First-principles data

According to PET-OMAD-S (machine-learned potential), Ti2VCN2 [P3m1] has a Voigt–Reuss–Hill shear modulus of 166.7 GPa, a polycrystalline Young's modulus (Hill) of 416.4 GPa, an elastic stiffness coefficient c11 of 492.6 GPa, an elastic stiffness coefficient c12 of 157.3 GPa, an elastic stiffness coefficient c13 of 185.3 GPa and an elastic stiffness coefficient c33 of 447.8 GPa.
According to PET-OMAD-S (machine-learned potential), a freestanding sheet of MoSeTe (remark: without LO-TO splitting) has a top zone-centre optical mode of 324 cm^-1.
In the lab, unstrained OsSi (cubic FeSi type, P213) shows a band gap of 0.34 eV (300 K). According to DFT (PBE), FeSi-type OsSi [P213] (+2% biaxial strain in the (111) plane) has a computed band-gap energy of 0.46 eV.
At the DFT (PBE) level, ordered V3Ge0.5Si0.5 [Pm-3] (+0.5% uniaxial strain along [001]) shows a density of 6.356 g cm⁻³, a nearest-neighbor distance averaged over all atoms of 2.389 Å, a smallest first-neighbour distance of vanadium of 2.288 Å, a maximum first-shell V–neighbour separation r_max of 2.911 Å and an average transverse strain of -0.169 %.
According to Stillinger-Weber (force field), zinc telluride [P6_3mc] (+2% biaxial strain in the (0001) plane) has a strain energy of 6.292 meV/atom and an average in-plane stress (tensile positive) of 1.818 GPa.
According to PET-MAD-S 1.6 (machine-learned potential), ordered Mg0.5Zn0.5Se [P6_3mc] (+1.2% biaxial strain in the (0001) plane) has a strain energy of 2.183 meV/atom and an average in-plane stress (tensile positive) of 1.170 GPa.
At the MACE-MPA-0 (machine-learned potential) level, ordered Hg0.375Zn0.625S [P3m1] (+1% biaxial strain in the (0001) plane) shows a mean atomic volume of 22.9 Å^3/atom.
In experiments on AlTaO4 (C2/m) at ambient pressure, the volume is 11.73 Å³/atom (diffraction). According to DFT (r2SCAN), aluminum tantalate [Cmc2_1] (at 10 GPa) has a mean atomic volume of 11.2 Å^3/atom.
At the PW91 level, magnesium germanium nitride [P3m1] shows a Voigt–Reuss–Hill shear modulus of 64.97 GPa, a polycrystalline Young's modulus (Hill) of 165.3 GPa, an elastic stiffness coefficient c11 of 219.5 GPa, an elastic stiffness coefficient c12 of 86.95 GPa, an elastic stiffness coefficient c13 of 53.65 GPa and an elastic stiffness coefficient c33 of 260.1 GPa.
At the AM05 level, Ga [Fm-3m] shows a density of states N(E) averaged over approximately E_F ± 0.2 eV of 0.391 states/eV per atom, a mean Fermi velocity ⟨v_F⟩ of 16.26 10⁵ m/s, an elastic stiffness coefficient c11 of 58.25 GPa, an elastic stiffness coefficient c12 of 61.32 GPa and an elastic stiffness coefficient c44 of 11.21 GPa.
According to DFT (PBE), RhCo4Ni [Cm] (+3% biaxial strain in the (001) plane) has a net magnetic moment μ of 1.38 μB/atom.
At the PBEsol+U level, NaLaFeTaO6 [F-43m] shows a maximum site-projected spin moment of 4.301 μB.